First-principles data

According to DFT-r2SCAN, Al2Ge2O7 in C2/c has a mean atomic volume of 11.2 Å³/atom. In experiments on it, the volume is 11.39 Å³/atom (diffraction).
According to DFT-r2SCAN, GeB2O4 in R-3, #148 has a mean atomic volume of 10.7 Å³/atom.
At the r2SCAN+U level, Mg2HfTiO6 in R3, #146 shows a mean atomic volume of 10.8 Å³/atom.
At the r2SCAN+U+rVV10 level, KMoReO7 in Cmc21, #36 shows a mean atomic volume of 14.7 Å³/atom.
According to r2SCAN+U, MnV2O7 in R-3, #148 has a mean atomic volume of 15.2 Å³/atom.
At the DFT-r2SCAN level, CsPt5Ga8 in P4/mbm shows a mean atomic volume of 20.5 Å³/atom.
At the DFT-r2SCAN level, La2Ti2O7 in P21 shows a mean atomic volume of 12.7 Å³/atom. In experiments on La2Ti2O7 (P21), the volume is 12.65 Å³/atom (diffraction).
At the DFT-r2SCAN level, BaReAsO7 in P21, #4 shows a mean atomic volume of 15.8 Å³/atom.
At the r2SCAN+rVV10 level, PbPtI6 in P-31c shows a mean atomic volume of 40.0 Å³/atom.
According to DFT-r2SCAN, CsBaHfTaO6 in Cmcm has a mean atomic volume of 15.6 Å³/atom.
At the DFT-r2SCAN level, Pt2MnAl in P4/mmm, #123 shows a mean atomic volume of 14.5 Å³/atom.
At the r2SCAN+rVV10 level, TiNb12Se25 in Pm shows a mean atomic volume of 23.5 Å³/atom.
At the DFT-r2SCAN level, Ir2InSi2 in I4/mmm, #139 shows a mean atomic volume of 16.4 Å³/atom.
At the r2SCAN+U level, Co7AuAs16O48 in P1, #1 shows a mean atomic volume of 10.2 Å³/atom.
At the DFT-PBEsol level, RbBa7Sc4Nb4O24 in P-43m shows a mean atomic volume of 13.8 Å³/atom.
At the DFT-r2SCAN level, Li2ZnC6As in P-6m2 shows a mean atomic volume of 11.9 Å³/atom.
At the r2SCAN+rVV10 level, Cs4Te3Se in Pbam, #55 shows a mean atomic volume of 42.0 Å³/atom.
At the DFT-r2SCAN level, Sc2In4O9 in P-3c1, #165 shows a mean atomic volume of 12.4 Å³/atom.
According to r2SCANh, CuZn10InS12 in P31m has a mean atomic volume of 19.9 Å³/atom.
According to DFT-r2SCAN, RbIn8As7Te2 in P-4m2 has a mean atomic volume of 30.6 Å³/atom.
According to DFT-r2SCAN, NaNbO3 in Pnma, #62 has a mean atomic volume of 11.7 Å³/atom. When NaNbO3 (Pbcm) is measured, the volume is 11.92 Å³/atom (diffraction).
According to DFT-r2SCAN, BaTi2Al20 in Fd-3m, #227 has a mean atomic volume of 17.4 Å³/atom.
At the DFT-r2SCAN level, Hf2N2Te in P-3m1 shows a mean atomic volume of 16.4 Å³/atom.
According to DFT-r2SCAN, LuCoC in P42/mmc, #131 has a mean atomic volume of 14.2 Å³/atom.